InGaPAs (R3m), (11-20) surface, 10.3 Å film
functional: SCAN
ionization potential (IP): 5.23 eV

ordered Hf$_{0.5}$Ti$_{0.5}$O$_{2}$ (1 0 0) surface (I$\bar{4}$m2), 3.9 Å film
functional: PBE+U
ionization potential (IP): 7.00 eV

silver thallium selenide (AgTlSe) (Pnma), (0 1 0) slab, 6.9 Å film
functional: PBEsol
ionization potential (IP): 4.74 eV

magnesium tin sulfide (Mg$_{2}$SnS$_{3}$) (P$\bar{3}$m1), (10$\bar{1}$0) slab, 6.6 Å film
functional: HSE06@PBE
ionization potential (IP): 6.24 eV

M'-type yttrium orthotantalate (0 1 0) surface, 5.4 Å film
functional: PBE
ionization potential (IP): 7.53 eV

wurtzite AlSb (P63mc), (10-10) surface, 3.8 Å film
functional: PBEsol
ionization potential (IP): 5.25 eV
observed: AlSb (phase not stated): ionisation energy 5.22 eV (photothreshold)

1T-SnSSe, 2D sheet, 4 layers
functional: r²SCAN+rVV10
remark: doubtful
ionization potential (IP): 5.85 eV

2H β-gallium monoselenide, 2D sheet, 2 layers
functional: PBE+D3(BJ)
ionization potential (IP): 5.50 eV
observed: GaSe (phase not stated): ionisation energy 5.4 eV

SrHfO3 (Pnma), (100) surface, 11.6 Å film
functional: PBEsol
ionization potential (IP): 5.89 eV

rhombohedral CrCl3 (R-3), sheet, 1 layer
functional: rev-vdW-DF2
ionization potential (IP): 6.77 eV

Pt1 S2 Se2 Zr1 (Pm), 2D sheet, 1 layer
functional: LDA
remark: doubtful
ionization potential (IP): 6.06 eV

Nb₂W₂Te₃Se₅, isolated sheet
functional: PBE
remark: doubtful
ionization potential (IP): 5.18 eV

SnS, sheet
functional: revPBE
ionization potential (IP): 4.59 eV

vacancy-ordered double perovskite caesium hexachloroplumbate(IV), (1 1 0) slab, 7.7 Å film
functional: PBE
ionization potential (IP): 7.29 eV

ordered Ge$_{0.4}$Si$_{0.6}$ (0 0 1) surface (C2/m), 16.0 Å film, hydrogen-capped
functional: PBE
ionization potential (IP): 4.59 eV

gallium aluminum phosphide (GaAl$_{2}$P$_{3}$) (Imm2), (0 1 0) slab, 5.8 Å film
functional: r²SCAN
ionization potential (IP): 5.79 eV

2H-SiC (P63mc), (10-10) surface, 5.3 Å film, hydrogen-capped
functional: PBEsol
ionization potential (IP): 5.04 eV

cadmoselite (cadmium(II) selenide), (10$\bar{1}$0) slab, 11.2 Å film
functional: HSE06@PBE
ionization potential (IP): 6.20 eV
observed: CdSe (P63mc): ionisation energy 6.62 eV (photoemission)

hafnium tin sulfide (HfSnS$_{4}$) (Imma), (1 1 0) slab, 7.7 Å film
functional: HSE06@PBE
ionization potential (IP): 6.75 eV

La1 O1 S1 (1 1 0) surface (Cmce), 8.0 Å film
functional: PBEsol
ionization potential (IP): 3.65 eV

Al1 As2 Ga2 P1 (11$\bar{2}$0) surface (P3m1), 5.9 Å film
functional: HSE06@PBE
ionization potential (IP): 5.65 eV

ordered Al$_{0.5}$Ga$_{0.5}$Se, 2D sheet
functional: PBE0@PBE
remark: doubtful
ionization potential (IP): 6.63 eV

CdHgZnSe3 (P3m1), (11-20) surface, 4.2 Å film
functional: PBE
ionization potential (IP): 5.67 eV

CdHgTe2 (Pmc21), (110) surface, 11.9 Å film
functional: PBEsol
ionization potential (IP): 5.07 eV

ordered Sr$_{0.5}$Ca$_{0.5}$CdBr$_{4}$, 2D sheet
functional: HSE06
ionization potential (IP): 8.25 eV

zinc-blende InP (F-43m), (110) surface, 12.5 Å film
functional: PBEsol
ionization potential (IP): 5.19 eV
observed: ionisation energy 5.85 eV ((110) face, photoemission)

thallium arsenide (TlAs), (110)-oriented film, about 9 Å thick
functional: PBEsol
ionization potential (IP): 4.71 eV

SiO$_{2}$ (silicon(IV) oxide), (010)-oriented film, about 9 Å thick, with S for the outermost O
functional: LDA
ionization potential (IP): 6.26 eV

alpha-PbO2-type tin(IV) oxide (0 0 1) surface, 10.5 Å film
functional: r²SCAN
ionization potential (IP): 7.55 eV
observed: SnO2 (rutile, P42/mnm): ionisation energy 8.5 eV

ordered WS$_{0.5}$Se$_{1.5}$ (P2/m), 2D sheet, 1 layer
functional: PBE
remark: doubtful
ionization potential (IP): 5.36 eV

GaAl2As3 (P3m1), (11-20) surface, 4.0 Å film
functional: PBE0@PBE
ionization potential (IP): 6.30 eV

diamond (carbon), (1 1 1) slab, 18.5 Å film, hydrogen-capped
functional: LDA
ionization potential (IP): 3.67 eV